Simulation summary

We ran r2SCAN+rVV10 on HgNiO<sub>2</sub> (mercury nickel oxide) (P6<sub>3</sub>/mmc) and found that its largest atomic moment is 1.59 μB, its magnetisation is 0.00 T and its lead of parallel spins over the best other order is -37.5 meV per magnetic atom.

When Ce<sub>3</sub>Ga<sub>2</sub>B<sub>12</sub> (cerium gallium boride) (Cmmm) is calculated with r2SCAN meta-GGA (remark: the magnetic order is undecided), the largest atomic moment is 1.00 μB, the magnetisation is 0.06 T, the size of the spin polarisation at Fermi level is 39 % and the lead of parallel spins over the best other order is -17 meV per magnetic atom.

When MnPoF<sub>6</sub> (Fm-3m) is calculated with PBE+U, the largest atomic moment is 4.27 μB, the magnetisation is 0.00 T and the lead of parallel spins over the best other order is -3 meV per magnetic atom.

When intermetallic MnNi<sub>3</sub> (R-3m) is calculated with r2SCAN meta-GGA, the largest atomic moment is 3.53 μB, the magnetisation is 1.44 T, the size of the spin polarisation at Fermi level is 59 % and the lead of parallel spins over the best other order is 52.8 meV per magnetic atom. Experimentally, MnNi3 (Pm-3m) has an ordered moment of 3.18 μB (for Mn, ordered alloy, average Mn moment). Experimentally, MnNi3 (L1_2, Pm-3m) has a saturation magnetisation of 1 T.

When Cs<sub>2</sub>V<sub>2</sub>O<sub>5</sub> (cesium vanadium oxide) (C2/m) is calculated with r2SCAN meta-GGA, the largest atomic moment is 0.68 μB, the magnetisation is 0.00 T and the lead of parallel spins over the best other order is -45 meV per magnetic atom.

When CaCoNi2B2 (P6/mmm) is calculated with r2SCAN meta-GGA, the largest atomic moment is 0.67 μB and the size of the spin polarisation at Fermi level is 4 %.

When Mo<sub>2</sub>BrF<sub>5</sub> (I4<sub>1</sub>md) is calculated with r2SCAN+U, the largest atomic moment is 1.73 μB, the magnetisation is 0.00 T and the lead of parallel spins over the best other order is -23 meV per magnetic atom.

We ran r2SCAN+U on CsV2F7 (C2) and found that its largest atomic moment is 1.53 μB, its magnetisation is 0.00 T and its lead of parallel spins over the best other order is -24 meV per magnetic atom.

When Mn<sub>2</sub>Co<sub>3</sub>Ge (manganese cobalt germanide) (P6<sub>3</sub>/mmc) is calculated with DFT (PBE), the largest atomic moment is 3.28 μB, the magnetisation is 0.00 T, the size of the spin polarisation at Fermi level is 0.0 % and the lead of parallel spins over the best other order is -23 meV per magnetic atom.

When Be2MnI6 (C2/m) is calculated with r2SCAN+U+rVV10, the largest atomic moment is 4.60 μB, the magnetisation is 0.00 T and the lead of parallel spins over the best other order is -1 meV per magnetic atom.

We ran r2SCAN meta-GGA on EuAuSb (europium gold antimonide) (P6<sub>3</sub>/mmc) and found that its largest atomic moment is 6.91 μB, its magnetisation is 1.01 T, its size of the spin polarisation at Fermi level is 79 % and its lead of parallel spins over the best other order is 4 meV per magnetic atom. In the lab, it shows a saturation moment per atom of 2.28 μB (single crystal, in a saturating field, along c, Isothermal magnetization at 2 K).

We ran r2SCAN+U+rVV10 on Sr<sub>2</sub>NiO<sub>2</sub>Br<sub>2</sub> (I4/mmm) and found that its largest atomic moment is 1.63 μB, its magnetisation is 0.00 T and its lead of parallel spins over the best other order is -98 meV per magnetic atom.

We ran r2SCAN+U on CsNiO<sub>2</sub> (cesium nickel oxide) (Pna2<sub>1</sub>) and found that its largest atomic moment is 1.78 μB, its magnetisation is 0.00 T and its lead of parallel spins over the best other order is -283 meV per magnetic atom.

When LaFe2Ga2 (I4/mmm) is calculated with DFT (PBE), the largest atomic moment is 2.06 μB, the magnetisation is 0.45 T, the size of the spin polarisation at Fermi level is 6 % and the lead of parallel spins over the best other order is 1 meV per magnetic atom.

When zincochromite (zinc chromite) is calculated with r2SCAN+U, the largest atomic moment is 2.43 μB, the magnetisation is 0.00 T and the lead of parallel spins over the best other order is -25 meV per magnetic atom.

We ran r2SCAN meta-GGA on intermetallic WMnFe (Imma) and found that its largest atomic moment is 2.83 μB, its magnetisation is 0.30 T, its size of the spin polarisation at Fermi level is 27 % and its lead of parallel spins over the best other order is -21.9 meV per magnetic atom.

We ran r2SCAN+U on RbVF<sub>4</sub> (rubidium vanadium fluoride) (P4/mbm) (remark: the magnetic order is undecided) and found that its largest atomic moment is 1.52 μB, its magnetisation is 0.25 T and its lead of parallel spins over the best other order is 0.0 meV per magnetic atom.

When ilmenite-type CoVO<sub>3</sub> (R-3) is calculated with r2SCAN+rVV10, the largest atomic moment is 2.43 μB and the magnetisation is 0.00 T.

When CsFe<sub>2</sub>(PO<sub>4</sub>)<sub>2</sub> (I-4) is calculated with r2SCAN meta-GGA, the largest atomic moment is 3.54 μB, the magnetisation is 0.00 T, the size of the spin polarisation at Fermi level is 0.0 % and the lead of parallel spins over the best other order is -12 meV per magnetic atom.

When LiAgMnTe2 (Fdd2) is calculated with r2SCANh, the largest atomic moment is 4.44 μB, the magnetisation is 0.00 T and the lead of parallel spins over the best other order is -54 meV per magnetic atom.

We ran r2SCAN meta-GGA on intermetallic YFe<sub>2</sub>Ni<sub>3</sub> (Cmmm) and found that its largest atomic moment is 2.88 μB, its magnetisation is 0.90 T, its size of the spin polarisation at Fermi level is 60 % and its lead of parallel spins over the best other order is 33 meV per magnetic atom.

When intermetallic Fe<sub>2</sub>CoPt (P4/mmm) is calculated with r2SCAN meta-GGA, the largest atomic moment is 3.22 μB, the magnetisation is 1.91 T, the size of the spin polarisation at Fermi level is 62 % and the lead of parallel spins over the best other order is 164.5 meV per magnetic atom.

We ran r2SCAN meta-GGA on BaCrO<sub>2</sub> (barium chromium oxide) (P4/mmm) and found that its largest atomic moment is 2.79 μB, its magnetisation is 0.00 T and its lead of parallel spins over the best other order is -215 meV per magnetic atom.

We ran r2SCAN meta-GGA on Co23B6 (Fm-3m) and found that its largest atomic moment is 2.23 μB, its magnetisation is 1.44 T, its size of the spin polarisation at Fermi level is 54 % and its lead of parallel spins over the best other order is 23 meV per magnetic atom.

We ran r2SCAN meta-GGA on Gd<sub>2</sub>SnSe<sub>4</sub> (gadolinium tin selenide) (Fdd2) and found that its largest atomic moment is 6.99 μB, its magnetisation is 0.00 T and its lead of parallel spins over the best other order is -2 meV per magnetic atom.

When RbFeSe<sub>2</sub> (rubidium iron selenide) (C2/c) is calculated with r2SCAN+rVV10, the largest atomic moment is 3.33 μB and the magnetisation is 0.00 T. When RbFeSe2 (C2/c) is measured, the ordered moment is 2.66 μB (for Fe, moment perpendicular to chain).

When MnVF<sub>6</sub> (manganese vanadium fluoride) (P4<sub>2</sub>nm) is calculated with r2SCAN+U, the largest atomic moment is 4.22 μB, the magnetisation is 0.00 T and the lead of parallel spins over the best other order is -2 meV per magnetic atom.

We ran r2SCAN+U on CoHfF<sub>6</sub> (cobalt hafnium fluoride) (P-1) and found that its largest atomic moment is 2.66 μB, its magnetisation is 0.00 T and its lead of parallel spins over the best other order is -1 meV per magnetic atom.

When Li<sub>6</sub>PdBr<sub>8</sub> (lithium palladium bromide) (Fm-3m) is calculated with r2SCAN meta-GGA, the largest atomic moment is 1.15 μB, the magnetisation is 0.00 T and the lead of parallel spins over the best other order is -27 meV per magnetic atom.

When intermetallic CrFeNi<sub>2</sub> (P4<sub>2</sub>/mmc) is calculated with r2SCAN meta-GGA, the largest atomic moment is 2.99 μB, the magnetisation is 0.20 T and the size of the spin polarisation at Fermi level is 59 %.

When Zr3AlO (Pm-3m) is calculated with r2SCAN meta-GGA (remark: the magnetic order is undecided), the largest atomic moment is 0.09 μB, the magnetisation is 0.10 T, the size of the spin polarisation at Fermi level is 5 % and the lead of parallel spins over the best other order is 1 meV per magnetic atom.

We ran r2SCAN meta-GGA on BaCuFeS<sub>3</sub> (barium copper iron sulfide) (Ama2) and found that its largest atomic moment is 3.03 μB and its magnetisation is 0.00 T.